DFT results

TaReO$_6$ (space group C2/m)
functional: r2SCAN+rVV10
E$_f$: -2.27 eV/atom

Li$_3$CuO$_2$ (space group R32)
functional: r2SCAN meta-GGA
E$_f$: -1.39 eV/atom

RaAuBi (space group P6$_3$/mmc)
functional: r2SCAN+rVV10
E$_f$: -0.84 eV/atom

ZnSnF$_6$ (zinc hexafluorostannate) (space group Pn$\bar{3}$)
functional: HSE06 hybrid DFT
E$_f$: -2.58 eV/atom

InAcI (space group R$\bar{3}$m)
functional: r2SCAN+rVV10
E$_f$: -1.20 eV/atom

RbAcMo$_2$O$_8$ (space group C2/m)
functional: r2SCAN meta-GGA
E$_f$: -2.60 eV/atom

Ba2Pt2Ag (space group Cmce)
functional: r2SCAN meta-GGA
E$_f$: -0.69 eV/atom

MgHfN$_2$ (space group R$\bar{3}$m)
functional: r2SCAN meta-GGA
E$_f$: -1.67 eV/atom

NaSbF$_4$ (sodium tetrafluoroantimonate(III)) (space group P2$_1$/c)
functional: r2SCAN+rVV10
E$_f$: -2.72 eV/atom

NdNi2Sn2 (space group I4/mmm)
functional: r2SCAN meta-GGA
E$_f$: -0.49 eV/atom

Sr$_4$Zn$_3$F$_{14}$ (space group P$\bar{6}$2m)
functional: r2SCAN meta-GGA
E$_f$: -3.53 eV/atom

NaPd$_3$H$_2$ (space group Cmmm)
functional: r2SCAN+rVV10
E$_f$: -0.19 eV/atom

CaYTi$_4$Si$_2$ (space group Amm2)
functional: r2SCAN meta-GGA
E$_f$: -0.43 eV/atom

NbRh$_5$ (space group R$\bar{3}$m)
functional: DFT (PBE)
E$_f$: -0.34 eV/atom

Ca4Bi2O (space group I4/mmm)
functional: r2SCAN+rVV10
E$_f$: -1.76 eV/atom

Pa$_2$NiGa$_4$Te$_2$ (space group I4/mmm)
functional: r2SCAN meta-GGA
E$_f$: -0.63 eV/atom

Cs$_2$LiScBr$_6$ (space group Fm$\bar{3}$m)
functional: r2SCAN+rVV10
E$_f$: -2.02 eV/atom

BeCN$_2$ (space group Pmc2$_1$)
functional: r2SCAN meta-GGA
E$_f$: -0.58 eV/atom

Au$_2$Bi (space group Fd$\bar{3}$m)
functional: DFT (PBEsol)
E$_f$: -0.06 eV/atom

Ir$_2$BeAl (space group Fm$\bar{3}$m)
functional: r2SCAN meta-GGA
E$_f$: -0.83 eV/atom

SmPdZn (space group P$\bar{6}$2m)
functional: r2SCAN meta-GGA
E$_f$: -0.74 eV/atom

Co$_2$FeGa (space group Fm$\bar{3}$m)
functional: r2SCAN meta-GGA
E$_f$: -0.25 eV/atom
experimental value: formation enthalpy -103 kJ/mol (give or take 0.027, at 298 K, by direct synthesis calorimetry)

LaSi$_2$P$_2$N$_7$ (space group Pmn2$_1$)
functional: r2SCAN meta-GGA
E$_f$: -1.19 eV/atom

rhombohedral boron nitride
functional: HSE06+D3
E$_f$: -1.35 eV/atom
experimental value: formation enthalpy -247.6 kJ/mol, or -1.283 eV/atom (r-BN (rhombohedral), 298 K, derived from measured w-BN to r-BN transformation enthalpy, transformation enthalpy calorimetry)